{"formula": "NiIrW₂", "sg": "Pmm2", "case": "-1.5% strain applied along the [100] axis", "xc": "HSE12s", "volume [Å³/atom]": 14}
{"formula": "Zn₂AgCa₂", "sg": "Immm", "xc": "r²SCAN", "lowest optical phonon at the zone centre (negative if imaginary) [cm⁻¹]": 75.12, "electron-phonon coupling constant λ": 0.354, "electrons' mean free path at 300 K [nm]": 9.246}
{"formula": "ordered Ga₀.₂Al₀.₈Sb", "sg": "Cm", "xc": "GGA-PBEsol", "energy of formation [eV/atom]": -0.1}
{"formula": "Heusler Co₂TiGe", "case": "-1% (110) biaxial strain", "xc": "GGA-PBEsol", "density of states within about 0.2 eV of the Fermi level [states/eV per atom]": 0.452, "mean Fermi velocity [10⁵ m/s]": 2.421, "spin polarisation near the Fermi level [%]": 14.59, "largest spin moment on one atom [μB]": 0.998, "energy relative to the unstrained cell [meV/atom]": 3.021, "mean in-plane stress, positive in tension [GPa]": -3.990}
{"formula": "InCu₂Ni", "sg": "P4/mmm", "xc": "PET-OMAD-S (machine-learned potential)", "bulk modulus [GPa]": 137}
{"formula": "LuPdCuSn", "sg": "F-43m", "xc": "HSE12s", "lowest optical phonon at the zone centre (negative if imaginary) [cm⁻¹]": 95.92}
{"formula": "NbGaBa₂O₆", "sg": "Fm3̄m", "case": "+1.5% (111) biaxial strain", "xc": "r²SCAN+D3(BJ)-ATM", "remark": "without LO-TO splitting", "top optical phonon [cm-1]": 751}
{"formula": "CaNaP", "sg": "P6̄2m", "xc": "DFT-LDA", "energy of formation [eV/atom]": -0.9}
{"formula": "MgS₂", "sg": "Pnnm", "xc": "r²SCAN", "remark": "without LO-TO splitting", "top optical phonon [cm-1]": 506}
{"formula": "K₄OBrI", "sg": "I4mm", "xc": "DD-r²SCANH", "calculated smallest direct gap [eV]": 3.993}
{"formula": "ordered Al₀.₂₅In₀.₇₅P", "sg": "P4̄3m", "case": "-2% strain applied along the [111] axis", "expt.": "Al0.25In0.75P (alloy, P63mc): band gap = 2.05 eV (nanostructure, 300 K, cathodoluminescence)", "xc": "HSE", "calculated smallest direct gap [eV]": 2.010}
{"formula": "Cr₂Ta₃", "sg": "R3̄m", "xc": "DFT-LDA", "density of states within about 0.2 eV of the Fermi level [states/eV per atom]": 0.729}
{"formula": "WTiSiGe3", "sg": "Cm", "xc": "GGA-PBEsol", "volume [Å³/atom]": 15}
{"formula": "Pd₃La₂", "sg": "Immm", "xc": "r²SCAN", "density of states within about 0.2 eV of the Fermi level [states/eV per atom]": 0.669, "shear modulus (Hill average) [GPa]": 13.71, "Young's modulus (Hill average) [GPa]": 39.14, "Poisson's ratio (Hill average)": 0.428, "longitudinal speed of sound in a polycrystal [km/s]": 3.509, "transverse speed of sound in a polycrystal [km/s]": 1.248}
{"formula": "K4HgSb2", "sg": "R-3m", "xc": "GGA-PBEsol", "lowest optical phonon at the zone centre (negative if imaginary) [cm⁻¹]": 23.21}
{"formula": "VCsOCl₄", "sg": "C2", "xc": "r²SCAN+D3(BJ)-ATM", "remark": "doubtful: it includes the strain energy of another functional's geometry", "energy of formation [eV/atom]": -1.9}